Simulation summary

compound; space group; system; theory; theoretical bandgap energy [eV]; observed
CuAlTe2; Pmm2; -; evGW0@PBEsol; 1.52; CuAlTe2 (chalcopyrite, I-42d): band gap 2.06 eV (300 K)
C16F8I2; P21/c; at 6 GPa; HSE06+D3(BJ); 2.62; -
Pd2Te; P63/mmc; -; LDA; 0.00; -
KInSe2; R-3m; -; HSE06; 1.97; KInSe2 (C2/c): band gap 2.71 eV (film, UV/visible spectroscopy)
MnSe; P-3m1; +1% biaxial strain parallel to (0001); PBEsol+DMFT; 2.33; unstrained MnSe (NaCl type, Fm-3m): band gap 2.5 eV
Sc4ZrZn5; P4/mmm; -; HSE06; 0.00; -
Pb2LiCuS2F2; P-4m2; -2.4% biaxial strain parallel to (001); r²SCAN; 1.44; -
Mn3Ag2; I4/mmm; -; HSE06; 0.00; -
C4H5BrClN3; P-1; +3% biaxial strain parallel to (001); LDA; 2.38; -
YBO2Se; Cmc21; under uniaxial strain of +2.4% in the [010] direction; B1WC; 3.44; unstrained YBO2Se (Cmc21): band gap 3.45 eV (optical)
Li6PO5I; F-43m; +2% biaxial strain parallel to (001); GW (G0W0 from HSE06); 8.19; -
Ba2SiO4; P21/m; -; LDA; 4.27; -